Calculated properties

According to DFT (r2SCAN), triclinic TiAgF$_{6}$ [No. 2] (+1.5% equibiaxial strain in (001)) has a lattice parameter a of 5.146 Å, a b-axis length of 5.277 Å, a c of 5.483 Å, a density ρ of 3.965 g/cc, a mean distance to the closest neighbouring atom of 1.899 Å and a shortest center-to-vertex distance in the Ti coordination polyhedron of 1.829 Å. Experimentally, TiAgF6 (P-1) has a = 5.16, b = 5.161, c = 5.675 Å (powder, on the paper's own axes). At the mTASK level, rhombohedral CrCl$_{3}$ [No. 167] shows a calculated direct band gap of 1.910 eV. As measured, CrCl3 (monoclinic layered, C2/m) has an optical gap of 3.1 eV (optical transmission). According to hybrid DFT (HSE06), Pd3In [Pm-3m] (-0.8% uniaxial strain along [110]) (remark: without LO-TO splitting) has a highest optical phonon frequency at Γ of 196 cm-1. At the DFT (r2SCAN) level, orthorhombic Ru$_{2}$N [No. 58] shows an average DOS within approximately ±0.4 eV of the Fermi level of 0.827 states/eV per atom and a highest Gamma-point phonon wavenumber of the calculated cell of 636.1 cm-1.